Simulation summary

Task: estimate the DFT-PBE result for a nanosheet of hexagonal tungsten disulfide (space group #194) (3 layers).
Answer: electron affinity 3.8 eV
When WS2 (R3m) is measured, the electron affinity is 3.62 eV (film, 1 layer, inverse photoemission with UPS).

Q: What does rev-vdW-DF2 give for rhombohedral TiTaSi2(11-20) (space group #166) (5.4 Å film) (remark: doubtful: it includes the strain energy of another functional's geometry)?
A: The surface energy γ is 2.1 J m-2.

Task: estimate the r²SCAN+rVV10 result for a nanosheet of rhombohedral SnBiSbTe4 (space group #160) (2 layers).
Answer: hole eff. mass (directional harmonic avg.) 0.434 m_0

Task: estimate the DFT (r2SCAN) result for triclinic InGaSc2Al4O12 (space group #2).
Answer: formation energy per atom -2.9 eV per atom